Simulation summary

PBEsol predicts that In2GaAlP4 (P-4m2, no. 115) has a bulk modulus of 76 GPa.

vdW-DF gives antiperovskite Mg3NAs (under an applied pressure of 5 GPa) a calculated band-gap energy of 1.59 eV.

PET-OMat-S (machine-learned potential) gives Mn2FePt9 (P-3m1, no. 164) a shear modulus (VRH average) of 76.14 GPa, a VRH Young's modulus of 202.3 GPa, a second-order elastic constant C11 of 315.8 GPa, a second-order elastic constant C12 of 145.7 GPa, a second-order elastic constant C13 of 128.0 GPa and a second-order elastic constant C33 of 332.5 GPa.

HSE06 gives YLu3Sb2Se2 (Cm) a volume per atom of 25.6 Å3/atom.

HSE06 predicts that MnGaP2O8 (C2, no. 5) has a ΔH_f of -2.18 eV per atom.

HSE06 gives stannite Cu2CdSiTe4 (I-42m) a calculated minimum direct energy gap of 1.282 eV.

PBEsol gives tetragonal rutile SnO2 (uniaxially strained by +0.8% along [110]) a volume per atom of 12.2 Å3/atom. As measured, unstrained SnO2 (P42/mnm) has a volume of 11.92 Å³/atom (diffraction).

r2SCAN predicts that CaGeTe2 (R-3m, no. 166) (under an applied pressure of 2 GPa) has a volume change of -4.003 %.

PET-MAD-S 1.6 (machine-learned potential) gives Ti3Ge4Si2 (C222, no. 21) a shear modulus (VRH average) of 82.01 GPa, a VRH Young's modulus of 198.7 GPa, an isotropic Poisson ratio (VRH) of 0.211, an aggregate compressional wave velocity V_P of 6.127 km s⁻¹, a transverse acoustic velocity v_T in polycrystalline form of 3.706 km s⁻¹ and a Debye characteristic temperature from elastic data of 492.9 K.

r2SCAN gives MoPt2Ni (P4/mmm) (remark: without LO-TO splitting) a highest phonon wavenumber at q = 0 (without LO–TO splitting) of 193 cm⁻¹.

PET-OMat-S (machine-learned potential) gives Sn4PbGeSi2 (I-4, no. 82) a shear modulus (VRH average) of 25.98 GPa, a VRH Young's modulus of 64.80 GPa, a frequency of the highest optical mode at Γ in the computed cell of 319.2 cm⁻¹, a Sn2GeSi–Sn2PbSi mixing energy (I-42d endmembers as reference) of 14.00 meV per atom, an isotropic Poisson ratio (VRH) of 0.247 and an aggregate compressional wave velocity V_P of 3.785 km s⁻¹.

AM05 predicts that BaMgB2O5 (C2, no. 5) has a relative permittivity ε_r (electronic contribution, averaged over directions) of 2.829 and a direction-averaged n(0) of 1.682.